DFT results

Rb2NiAs2 [#63]; r2SCAN; average volume per atom 30.8 A^3/atom
D019 WIr3 [#194]; r2SCAN; K0 382 GPa
Ti3Ru [Fm-3m]; PBEsol; average volume per atom 15.0 A^3/atom
rutile CrO2 [#136]; r2SCAN+U; mass density 4.90 g/cc; E_compound − E_competing phases -36 meV per atom; density of states at the Fermi level 0.14 per eV per atom; vs measured: density 4.89 g/cm³ (tetragonal, 298 K)
K2NaGdCl6 [I4/m]; r2SCAN+rVV10; E_f -2.43 eV atom⁻¹
CaNi(CO3)2 [R-3]; r2SCAN+U; average volume per atom 10.5 A^3/atom
MgCo4Sn [#216]; PBEsol; E_f 0.03 eV atom⁻¹
Dy3TiBi5 [#193], compare: mixture; PBEsol (remark: 4f levels left out); PBEsol equilibrium volume 26.21 A^3/atom; PBEsol formation energy -0.674 eV atom⁻¹
LaCuSnS3 [#11]; HSE06; calculated energy gap 0.58 eV
BaY2S4 [#63]; r2SCAN+rVV10; average volume per atom 25.6 A^3/atom
Tm2TeO6 [#148], spin polarization neglected; r2SCAN+rVV10; shear modulus of elasticity 30.6 GPa; modulus of elasticity 61.4 GPa
Zr2CuIn5 [I4/mmm]; PBE; average volume per atom 21.2 A^3/atom
Sr3WO6 [#14]; r2SCAN; mass density 6.11 g/cc; E_compound − E_competing phases 6 meV per atom; atomization energy per atom 6.03 eV atom⁻¹
alpha-eucryptite (LiAlSiO4) [R3]; HSE06; net spin moment 0.00 μB/atom
FeOCl·2H2O [Pmmn]; r2SCAN+U+rVV10; net spin moment 0.00 μB/atom
chalcostibite CuSbS2, spin polarization neglected; PBE; calculated minimum direct energy gap 0.83 eV; vs measured: CuSbS2 (Pnma): smallest direct gap 1.45 eV (powder, diffuse reflectance)
BaMgSi2O6 [P4/mmm]; r2SCAN+U; net spin moment 0.00 μB/atom
Ta3Co2Si3 [#63], compare: unasked; BEEF-vdW; energy of formation ΔEf at the BEEF-vdW level -0.628 eV atom⁻¹; BEEF-vdW ensemble standard deviation of the formation energy 0.164 eV atom⁻¹
Y2RuZn3 [#11]; r2SCAN; net spin moment 0.00 μB/atom
CaW2O7 [Cmc21]; HSE06; calculated minimum direct energy gap 3.61 eV
NbI3Br [#8]; r2SCAN+D4; E_f -0.71 eV atom⁻¹
KBaP [F-43m]; HSE06; calculated minimum direct energy gap 2.00 eV
CoFeF6 [P2/m]; r2SCAN+U; average volume per atom 14.0 A^3/atom
Ge2O3 [#167]; r2SCAN; E_f -1.51 eV atom⁻¹
NaGaSeS [Cc]; G0W0 from r2SCAN; calculated difference between the direct and fundamental G0W0 band gaps without excitonic effects 0.00 eV
AgInF4 [C2/c]; r2SCAN; net spin moment 0.00 μB/atom
Cu3NbS4 [#42]; HSE06; calculated minimum direct energy gap 2.69 eV
MnH2 [#136]; r2SCAN; net spin moment 1.11 μB/atom
Tm2Ir3Cu [#166]; r2SCAN; mass density 16.02 g/cc; E_compound − E_competing phases 20 meV per atom; density of states at the Fermi level 0.71 per eV per atom
Cs3LiSi5 [#99]; r2SCAN; net spin moment 0.00 μB/atom
KRuIrO6 [#149]; r2SCAN; mass density 5.19 g/cc; atomization energy per atom 4.58 eV atom⁻¹
α-AgGaO2 [#166]; AFQMC on cohesion (with the RPA's size correction); AFQMC atomization energy per atom 4.25 eV atom⁻¹; correlation fraction of the cohesive energy (E_coh^corr/E_coh) 47 %